Simulation summary

Task: estimate the r2SCAN result for Sc₂HfZr₄ [R3m].
Answer: incompressibility 83 GPa

Q: What does r2SCAN give for RhPd₂Pt [P6₃/mmc]?
A: The worst-axis ρ_0λ is 17.2 ×10⁻¹⁶ Ω m².

Task: estimate the r2SCAN+rVV10 result for SbTe₅ [P2/m].
Answer: plasma frequency 5.83 eV, Fermi-surface rms average of v_F 9.55 ×10⁵ m/s, figure of merit ρ_0λ 14.8 ×10⁻¹⁶ Ω m², plasma frequency along the direction where it is lowest 2.00 eV, highest plasma frequency ω_p in any direction 7.33 eV and figure of merit ρλ along the optimal transport axis 9.67 ×10⁻¹⁶ Ω m²

Task: estimate the r2SCAN result for the 99Ru Mössbauer spectrum of VMnCoRu [F-43m].
Answer: δ(Ru) relative to metallic Ru 0.09 mm/s and Ru quadrupole coupling constant 0.00 mm/s

Q: What does r2SCAN give for Zr₄AgZn₅ [P4/mmm]?
A: The plasma frequency is 2.53 eV, the Fermi-surface rms average of v_F is 3.47 ×10⁵ m/s, the figure of merit ρ_0λ is 27.7 ×10⁻¹⁶ Ω m², the plasma frequency along the direction where it is lowest is 1.51 eV, the highest plasma frequency ω_p in any direction is 2.91 eV and the figure of merit ρλ along the optimal transport axis is 21.2 ×10⁻¹⁶ Ω m².

Q: What does r2SCAN+U give for Rb₃AcNp₂O₉ [P-3m1]?
A: The calculated bandgap energy is 2.54 eV.

Task: estimate the r2SCAN+U result for Sr₃NiGe₂O₈ [P-3m1].
Answer: largest sphere-integrated spin magnetic moment 1.73 μ_B

Q: What does r2SCAN+rVV10 give for Ta₃Br₇ [Cmce]?
A: The cell volume per atom is 27.1 Å³ per atom.
Experiment gives Ta3Br7 (Cmce) a volume of 26.80 Å³/atom (diffraction).

Task: estimate the HSE06 result for C13H16N6O [P-1].
Answer: calculated bandgap energy 4.13 eV

Q: What does r2SCAN give for KLiBeH₄ [P2₁/m]?
A: The m_e* is 1.20 m₀.

Q: What does r2SCAN give for Sr₄PdAg₂ [C2/m]?
A: The interband part of Im ε(ω) at a photon energy of 0.5 eV is 54, the interband part of Im ε(ω) at a photon energy of 0.75 eV is 37, the interband part of Im ε(ω) at a photon energy of 1 eV is 30, the interband part of Im ε(ω) at a photon energy of 1.25 eV is 23, the interband part of Im ε(ω) at a photon energy of 1.5 eV is 16 and the interband part of Im ε(ω) at a photon energy of 2 eV is 8.1.

Task: estimate the HSE06 result for BaCaS₂ [P6₃/mmc].
Answer: calculated bandgap energy 2.98 eV

Task: estimate the r2SCAN result for Sc6Ni5Pd [Cmmm].
Answer: plasma frequency 6.00 eV, Fermi-surface rms average of v_F 5.86 ×10⁵ m/s, figure of merit ρ_0λ 8.17 ×10⁻¹⁶ Ω m², plasma frequency along the direction where it is lowest 5.90 eV, highest plasma frequency ω_p in any direction 6.10 eV and figure of merit ρλ along the optimal transport axis 7.90 ×10⁻¹⁶ Ω m²

Task: estimate the r2SCAN+rVV10 result for TlAgTe2 [P4/nmm].
Answer: ΔH_f -0.19 eV/atom
Measurements on TlAgTe2 (I-4m2) find a formation enthalpy of -71.51 kJ/mol (298 K, EMF).

Q: What does r2SCAN give for NdRh2Ge2 [I4/mmm]?
A: The bare Drude plasma energy is 4.11 eV, the minimum Drude plasma frequency over polarization directions is 3.38 eV, the lowest bulk plasmon energy is 14.50 eV, the localized surface plasmon resonance quality factor −ε_1/ε_2 at 633 nm is 0.03, the α_s (opaque sample) is 45 % and the VLT (10 nm film) is 33 %.

Q: What does r2SCAN give for BaLaF₆ [P-1]?
A: The elastic stiffness constant C45 is 5.1 GPa, the elastic stiffness constant C46 is 2.5 GPa and the elastic stiffness constant C56 is 0.1 GPa.

Task: estimate the r2SCAN result for CeMgPt [P-62m].
Answer: first-neighbor distance r(Mg–Pt) 2.72 Å and first-neighbor distance r(Ce–Pt) 3.07 Å

Task: estimate the r2SCAN result for Zr₅AuSb₃ [P6₃/mcm].
Answer: CIE 1976 lightness 75, colour parameter a* 0.00, CIE b* 7 and CIELAB chroma C* 7

Task: estimate the r2SCAN+rVV10 result for NaInPaBr₆ [P-31c].
Answer: first-neighbor distance r(Pa–Br) 2.81 Å, first-neighbor distance r(Na–Br) 2.93 Å and first-neighbor distance r(In–Br) 3.22 Å

Q: What does r2SCAN give for Sr₂Pd₃AgZn₄ [P-4m2]?
A: The Bader volume averaged over Sr sites is 19.0 Å³, the Bader volume averaged over Pd sites is 24.6 Å³, the Bader volume averaged over Ag sites is 22.3 Å³ and the Bader volume averaged over Zn sites is 16.8 Å³.

Q: What does r2SCAN + spin-orbit coupling give for GeH₂SI₂ [Cmc2₁]?
A: The spin-orbit-induced spin splitting in the valence band is 12 meV and the conduction-band spin splitting is 8 meV.

Task: estimate the r2SCAN result for PrCuAl₃ [I4mm].
Answer: occupation n_5d per Pr atom 2.4, normalized first moment of the occupied Pr 5d projected density of states about E_F -2.03 eV, occupation n_3d per Cu atom 9.7, normalized first moment of the occupied Cu 3d projected density of states about E_F -3.68 eV, occupation n_3p per Al atom 2.2 and normalized first moment of the occupied Al 3p projected density of states about E_F -2.93 eV

Q: What does r2SCAN+rVV10 give for Rb2MnCrS4 [Fddd]?
A: The EFG V_zz (S) is -3.57 ×10²¹ V/m², the asymmetry parameter of the electric field gradient at S is 0.85, the magnitude of the S quadrupole coupling constant is 5.98 MHz and the highest zero-field quadrupole resonance frequency of the S nuclei is 3.34 MHz.

Task: estimate the r2SCAN result for Li₅InO₄ [P2/m].
Answer: m_e* 0.54 m₀